Simulation summary

1. orthorhombic SnC₂O₆ [C222]: PBE volume 12 Å³ per atom
2. cubic Na₃BiSe₃ [P2₁3]: PET-OMAD-S (machine-learned potential) formation energy -0.8 eV per atom
3. CaCu5-type YNi₅, +1% biaxial strain in the (0001) plane: PBE calculated band gap 0.0 eV [experimental value: unstrained YNi5 (Haucke compound, P6/mmm): band gap 0 eV (a metal, no gap)]
4. rhombohedral Li₂BiNbO₆ [R3], +1.5% uniaxial strain along [0001]: PBEsol volume 11 Å³ per atom
5. hexagonal WMoSe₄ [P6̄m2]: LDA calculated smallest direct gap 1.332 eV [experimental value: WMoSe4 (alloy, P63/mmc): smallest direct gap 1.6 eV (80 K, reflectance)]
6. Hf4TiS2Se8 [P3m1]: r2SCAN calculated band gap 0.2 eV
7. LiNbO3-type ZnGeO₃ [R3c]: PET-OMat-S+D3(BJ) (machine-learned potential) volume 10 Å³ per atom
8. NbW2MoS5Te3 [Pm]: LDA density of states within about 0.4 eV of the Fermi level 0.388 states/eV per atom
9. tetragonal BaSrPb₂O₆ [P4/mmm]: rSCAN calculated band gap 0.0 eV
10. Fe2Co4InSi [R-3m], +1% biaxial strain in the (0001) plane: PBE lattice constant a 4.123 Å, lattice constant c 20.21 Å, density 8.208 g/cm³, mean distance to the nearest neighbour 2.387 Å, shortest distance from Fe to its first shell of neighbours 2.378 Å, longest distance from Fe to its first shell of neighbours 2.931 Å
11. orthorhombic SnSi₂O₆ [C222]: PW91 calculated band gap 3.4 eV
12. monoclinic Fe₂CoPtB₂ [Cm]: PBEsol mean distance from the Pt site to its 15 nearest neighbours 2.549 Å
13. antifluorite Li₂O, +1% biaxial strain in the (111) plane: PET-MAD-S 1.6 (machine-learned potential) volume 8 Å³ per atom [experimental value: unstrained Li2O (Fm-3m): volume 8.19 Å³/atom (diffraction)]
14. hexagonal Ru₃Pt [P6̄m2], -1% biaxial strain in the (0001) plane: revPBE density of states within about 0.2 eV of the Fermi level 1.039 states/eV per atom
15. rhombohedral Ga₄Al₃As₇ [R3m]: LDA hole mass (harmonic mean over directions) 0.137 m_e
16. cubic Te [Pm3̄m]: PBE lattice constant a 3.201 Å, density 6.460 g/cm³, mean distance to the nearest neighbour 3.201 Å [experimental value: Te (P3121): density 6.232 g/cm³ (298 K)]
17. tetragonal Fe [I4/mmm]: LDA density of states within about 0.4 eV of the Fermi level 1.298 states/eV per atom, largest spin moment on one atom 1.407 μB [experimental value: Fe (γ, Fm-3m): ordered moment 0.7 μB (for Fe, neutron diffraction)]
18. nickeline (NiAs) [P63/mmc]: PBEsol density of states within about 0.2 eV of the Fermi level 0.562 states/eV per atom, mean Fermi velocity 5.439 10⁵ m/s
19. TaNbC2 [P4/mmm]: r2SCAN elastic Debye temperature 636.1 K
20. trigonal Cd₆S₃Se₂Te [P31m]: Stillinger-Weber (force field) shear modulus (Hill average) 33.02 GPa, Young's modulus (Hill average) 82.57 GPa, elastic constant C11 101.0 GPa, elastic constant C12 34.42 GPa, elastic constant C13 29.98 GPa, elastic constant C33 105.4 GPa
21. trigonal HfSiC₂ [P3m1]: PBE density 7.215 g/cm³, mean distance to the nearest neighbour 1.984 Å, lattice constant a 3.332 Å, lattice constant c 11.04 Å, mean distance from the Hf site to its 4 nearest neighbours 2.131 Å
22. hexagonal Ru₄CuAl₅ [P6̄m2]: PBEsol volume 14 Å³ per atom
23. tetragonal MgVPCl [P4/mmm], -2.25% biaxial strain in the (001) plane: PBE (remark: doubtful) density of states within about 0.4 eV of the Fermi level 0.614 states/eV per atom
24. orthorhombic FeCoPtNi [Pmmm]: revPBE density of states within about 0.2 eV of the Fermi level 0.661 states/eV per atom, mean Fermi velocity 3.546 10⁵ m/s, spin polarisation near the Fermi level -42.96 %, largest spin moment on one atom 2.861 μB